Simulation summary

crystal & symmetry & functional & bulk modulus [GPa] & experiment \\
\hline
Ru$_3$RhAl$_4$ & I4/mmm & r²SCAN & 220 & - \\
Bi$_2$OSe$_2$ & Cmc2$_1$ & r2SCAN+rVV10 & 46 & - \\
Ag$_2$AlBO$_4$ & I-4 & r²SCAN & 159 & - \\
MAX-phase Zr$_2$InN & - & r²SCAN & 143 & - \\
Sc$_3$CuAu$_2$In$_3$ & P-62m & r²SCAN & 102 & - \\
Ti$_8$TaBi$_2$ & C2/m & r²SCAN & 112 & - \\
CaMgPd4Sn2 & R-3m & r²SCAN & 76 & - \\
Hf$_2$TiNi$_2$Pd$_2$As$_4$ & Pm & r²SCAN & 143 & - \\
Na4SnO3 & Cc & r²SCAN & 40 & - \\
Sc$_2$CuAl$_3$ & P6$_3$/mmc & r²SCAN & 100 & - \\
NiSbO$_2$ & C222$_1$ & r2SCAN+U & 74 & - \\
Cs2Sn2O3 & Pnma & r2SCAN+rVV10 & 17 & - \\
Hf2N & P-3m1 & r²SCAN & 189 & - \\
mullite-type NdMn$_2$O$_5$ & - & r2SCAN+U & 170 & - \\
MgAuIn & F-43m & r²SCAN & 74 & - \\
YRu$_2$P$_2$ & I4/mmm & r²SCAN & 171 & - \\
CdP$_4$O$_{11}$ & P-1 & r²SCAN & 29 & - \\
Zr$_6$RuSb$_2$ & P-62m & r²SCAN & 122 & - \\
ZnIn$_2$Te$_4$ & I-4 & r2SCAN+rVV10 & 32 & - \\
Rh$_8$Zn & I4/mmm & r²SCAN & 245 & - \\
Ba2Ca2Sb2S & I4/mmm & r2SCAN+rVV10 & 39 & - \\
LaVO$_4$ & P4/nbm & r²SCAN & 131 & LaVO4 (P21/c): bulk modulus 99 GPa (equation of state) \\
NbMoRh$_6$ & P-6m2 & r²SCAN & 285 & - \\
Sr$_5$Mg$_{18}$Si$_{13}$ & P-62m & r²SCAN & 56 & - \\